Within r2SCAN+U, CaMg2VF8 (space group Cmmm) is found to have a calculated least direct gap of 2.88 eV. Within r2SCAN+rVV10, Tl2BaSe2 (space group R-3m) is found to have a calculated least direct gap of 1.88 eV and a calculated band gap with spin-orbit coupling of 1.58 eV. Within DFT-HSE06, half-Heusler HoPtSb (remark: 4f levels left out) is found to have a calculated least direct gap of 0.73 eV. Within DFT-HSE06, Zn3In2Te6 (space group R3) is found to have a calculated least direct gap of 1.56 eV, a calculated band gap with spin-orbit coupling of 1.25 eV and a calculated least direct gap with spin-orbit coupling of 1.25 eV. Bi2MgO4 (space group C2/m) was studied in GW (G0W0 from r2SCAN), where its calculated least direct gap equals 4.09 eV, its quasiparticle weight at valence top equals 0.77, its quasiparticle weight at conduction bottom equals 0.83, its calculated band gap with spin-orbit coupling equals 3.51 eV and its calculated least direct gap with spin-orbit coupling equals 4.01 eV. Na2Mn(SO4)2 (space group C2/c) was studied in DFT-HSE06, where its calculated least direct gap equals 6.12 eV. Within DFT-HSE06, RbPuI6 (space group C2/m) is found to have a calculated least direct gap of 0.26 eV. Within DFT-HSE06, Fe(H3PO4)2(H2PO4)2 (space group P-1) is found to have a calculated least direct gap of 4.42 eV. Bi3SCl7 (space group P3m1) was studied in DFT-HSE06, where its calculated least direct gap equals 3.61 eV, its calculated band gap with spin-orbit coupling equals 2.58 eV and its calculated least direct gap with spin-orbit coupling equals 2.85 eV. La2MgFeO6 (space group C2/m) was studied in DFT-HSE06, where its calculated least direct gap equals 2.33 eV. Within DFT-HSE06, KAgZnS2 (space group Cmme) is found to have a calculated least direct gap of 2.73 eV and a calculated band gap with spin-orbit coupling of 2.73 eV. Within DFT-r2SCAN, Na2PuAlH8 (space group P2/m) is found to have a calculated least direct gap of 0.26 eV and a calculated band gap with spin-orbit coupling of 0.00 eV. NaBi(CO3)2 (space group Pmc21) was studied in DFT-r2SCAN, where its calculated least direct gap equals 4.41 eV and its calculated band gap with spin-orbit coupling equals 3.45 eV. SnI2 (space group P6_3mc) was studied in DFT-HSE06, where its calculated least direct gap equals 2.33 eV, its calculated band gap with spin-orbit coupling equals 2.12 eV and its calculated least direct gap with spin-orbit coupling equals 2.12 eV. As measured, SnI2 (C2/m) has a band gap of 2.4 eV. As measured, SnI2 (layered 2H-PbI2 type (1T) monolayer, P-3m1) has a band gap of 2.9 eV (monolayer, film, scanning tunnelling spectroscopy). Within DFT-HSE06, CsCuNpSe3 (space group Cmcm) is found to have a calculated least direct gap of 2.02 eV. Cs2ZnMnF6 (space group Fm-3m) was studied in r2SCAN+U, where its calculated least direct gap equals 4.10 eV. Within DFT-HSE06, Tl2NiTiO6 (space group C2/m) is found to have a calculated least direct gap of 1.81 eV and a calculated band gap with spin-orbit coupling of 1.69 eV. Within DFT-HSE06, BaCuTaS4 (space group P21/m) is found to have a calculated least direct gap of 2.49 eV, a calculated band gap with spin-orbit coupling of 2.11 eV and a calculated least direct gap with spin-orbit coupling of 2.48 eV. LiTlGeF6 (space group P312) was studied in DFT-HSE06, where its calculated least direct gap equals 6.44 eV, its calculated band gap with spin-orbit coupling equals 6.00 eV and its calculated least direct gap with spin-orbit coupling equals 6.12 eV. Within DFT-HSE06, Rb2Pb2O3 (space group I2_13) is found to have a calculated least direct gap of 2.58 eV, a calculated band gap with spin-orbit coupling of 1.88 eV and a calculated least direct gap with spin-orbit coupling of 1.90 eV. Within DFT-HSE06, RaCoF6 (space group P-1) is found to have a calculated least direct gap of 3.78 eV and a calculated band gap with spin-orbit coupling of 3.77 eV. Within DFT-HSE06, KB5O7(OH)2 (space group P2_1/c) is found to have a calculated least direct gap of 7.77 eV and a calculated band gap with spin-orbit coupling of 7.68 eV. Within DFT-HSE06, PmSeCl (space group P2_1/m) (remark: 4f levels left out) is found to have a calculated least direct gap of 3.15 eV. Within DFT-HSE06, Sr3Co2WO9 (space group C2/m) is found to have a calculated least direct gap of 2.58 eV and a calculated band gap with spin-orbit coupling of 2.27 eV. Cu2ZnSiSe4 (space group Pmn2_1) was studied in DFT-HSE06, where its calculated least direct gap equals 1.68 eV and its calculated band gap with spin-orbit coupling equals 1.66 eV. When it is measured, the smallest direct gap is 2.35 eV (wurtz-stannite, 300 K) and the band gap is 2.15 eV (wurtz-stannite, indirect, E perpendicular to c, extrapolated to 0 K). Within DFT-HSE06, KMgNiIO6 (space group P312) is found to have a calculated least direct gap of 3.98 eV and a calculated band gap with spin-orbit coupling of 3.96 eV. Within r2SCAN+U+rVV10, TlAgMoCl6 (space group P2_1) is found to have a calculated least direct gap of 0.12 eV and a calculated band gap with spin-orbit coupling of 0.06 eV. Cu2TiSe3 (space group P21/m) was studied in DFT-HSE06, where its calculated least direct gap equals 0.94 eV, its calculated band gap with spin-orbit coupling equals 0.90 eV and its calculated least direct gap with spin-orbit coupling equals 0.94 eV. Within DFT-HSE06, TlMnCr2O8 (space group C2/m) is found to have a calculated least direct gap of 2.78 eV and a calculated band gap with spin-orbit coupling of 2.63 eV. Within DFT-HSE06, CsSnSeS2 (space group P-1) is found to have a calculated least direct gap of 2.65 eV, a calculated band gap with spin-orbit coupling of 2.41 eV and a calculated least direct gap with spin-orbit coupling of 2.63 eV. CsCl-type CsI (space group Pm-3m) was studied in DFT-HSE06, where its calculated least direct gap equals 5.05 eV, its calculated band gap with spin-orbit coupling equals 4.69 eV and its calculated least direct gap with spin-orbit coupling equals 4.69 eV. As measured, CsI (Pm-3m) has a band gap of 6.2 eV and a band gap of 6.3 eV (B2 (CsCl-type)). C13H13F3O2 (space group P-1) was studied in DFT-HSE06, where its calculated least direct gap equals 4.96 eV and its calculated band gap with spin-orbit coupling equals 4.96 eV.